Computed values

Zr3Nb2Ga3 (#193) / DFT-r2SCAN / V/N: 18.9 Å3/atom
Hf4BN2 (#63) / DFT-r2SCAN / V/N: 13.6 Å3/atom
Ir4ZnB3 (#47) / DFT-r2SCAN / V/N: 11.5 Å3/atom [observed: volume = 11.44 Å³/atom (diffraction)]
Pb31SnSe32 (#221) / r2SCAN+rVV10 / V/N: 29.0 Å3/atom
Li2NbOF5 (#8) / r2SCAN+rVV10 / V/N: 10.5 Å3/atom
HgAu2GeTe2Se2 (#5) / r2SCAN+rVV10 / V/N: 27.4 Å3/atom
CdNiFe4O8 (R3m) / r2SCAN+U / V/N: 11.2 Å3/atom
AuCu3-type uranium trialuminide / DFT-r2SCAN / V/N: 19.7 Å3/atom [observed: volume = 19.23 Å³/atom (diffraction)]
Cu3In2GaSe6 (#5) / DFT-r2SCAN / V/N: 23.6 Å3/atom
Zr3Hg (#223) / DFT-r2SCAN / V/N: 21.8 Å3/atom [observed: volume = 21.48 Å³/atom (diffraction)]
La12Ag3InGe4S28 (#143), treated as non-magnetic / r2SCANh / V/N: 23.5 Å3/atom
VPt2Be (#123) / DFT-r2SCAN / V/N: 12.9 Å3/atom
ordered MgZr1.5Ti0.5C (#156) / DFT-r2SCAN / V/N: 18.2 Å3/atom
Rb16MgHg7F32 (Pmmm) / r2SCAN0 / V/N: 19.7 Å3/atom
Cu2ZnSnSe2S2 (Pmn21) / DFT-r2SCAN / V/N: 21.4 Å3/atom
CaLa2SnO6 (R-3) / DFT-HSE06 / V/N: 14.5 Å3/atom
Sr7CoTi6Ir2O24 (#1) / DFT-HSE06 / V/N: 11.9 Å3/atom
lanarkite (monobasic lead sulfate) / DFT-r2SCAN / V/N: 15.7 Å3/atom [observed: volume = 15.39 Å³/atom (diffraction)]
ordered Cd0.5Zn0.5Se (#122) / r2SCAN+rVV10 / V/N: 25.2 Å3/atom
Cu2BeSnTe4 (#82) / HSEsol / V/N: 26.3 Å3/atom
Li2Ti2Sb2O (#139) / DFT-r2SCAN / V/N: 17.9 Å3/atom
ordered BaHf0.25Ti0.75O3 (#107) / r2SCAN+rVV10 / V/N: 13.2 Å3/atom
AlI3Cl6 (#15) / r2SCAN+rVV10 / V/N: 32.0 Å3/atom [observed: volume = 32.59 Å³/atom (diffraction)]
MgBeSe2 (#122) / DFT-HSE06 / V/N: 21.3 Å3/atom
K3Eu(PO4)2 (#11) / DFT-r2SCAN / V/N: 14.2 Å3/atom [observed: volume = 14.08 Å³/atom (diffraction)]
La3IrCd3 (#148) / DFT-r2SCAN / V/N: 28.3 Å3/atom
LuTi8Nb8Sb7O48 (#1) / r2SCANh / V/N: 12.2 Å3/atom
phosphorus trioxide (P4O6) (#11) / r2SCAN+rVV10 / V/N: 14.8 Å3/atom [observed: volume = 16.60 Å³/atom (diffraction)]
Ta2V3Ru (#164) / r2SCAN+rVV10 / V/N: 14.6 Å3/atom
TiNbN2 (#123) / r2SCAN+rVV10 / V/N: 10.1 Å3/atom
LaAg(CO3)2 (#26) / r2SCAN+rVV10 / V/N: 12.2 Å3/atom
ordered Ba0.5Sr0.5O (#166) / DFT-r2SCAN / V/N: 19.4 Å3/atom